Simulation summary

| Crystal | Space group | System | experimental value | Theory | Remark | Electron affinity χ [eV] |
|---|---|---|---|---|---|---|
| thortveitite (Sc2Si2O7) | C2/m | (110) surface, 10.1 Å film | - | WC | - | 2.97 |
| indium aluminum sulfide InAlS3 | R3c | (11-20)-oriented surface, t_film = 12.7 Å | - | DFT-LDA | - | 5.12 |
| (001)-oriented rock-salt CaSe surface | - | t_film = 17.9 Å | CaSe (Fm-3m): electron affinity 2.32 eV (temperature dependence of conductivity and thermionic emission) | HSE06@PBE | - | 2.09 |
| BiSbSeTe2 | R3m | freestanding sheet, 2 layers thick | - | PBE+D3(BJ) | doubtful | 4.56 |
| romarchite (OSn) | - | freestanding sheet, 5 layers thick | OSn (P4/nmm): electron affinity 3.8 eV (printed film about 4 nm thick, UPS) | PBE+D3(BJ) | - | 3.98 |
| (100)-oriented ordered Si0.5Sn0.5 surface | Ama2 | H-terminated 8.4 Å slab | - | WC | - | 3.45 |
| (11-20)-oriented GeSeSnTe surface | R3m | t_film = 6.3 Å | - | r²SCAN | - | 4.19 |
| (010)-oriented GeO4Zr surface | Cmmm | t_film = 10.0 Å | - | r2SCAN+rVV10 | - | 6.02 |
| (110)-oriented chalcopyrite AgAlS2 surface | I-42d | t_film = 6.0 Å | - | PW91 | - | 4.33 |
| (111)-oriented α-Li2O surface | - | t_film = 10.7 Å | - | PBE+D3 | - | 0.80 |
| aluminum chloride AlCl3 | C2/m | freestanding sheet, 2 layers thick | - | PBE+D3 | - | 2.48 |
| (101)-oriented defect stannite Ga2S4Zn surface | - | t_film = 13.9 Å | - | HSE06+D4 | - | 3.91 |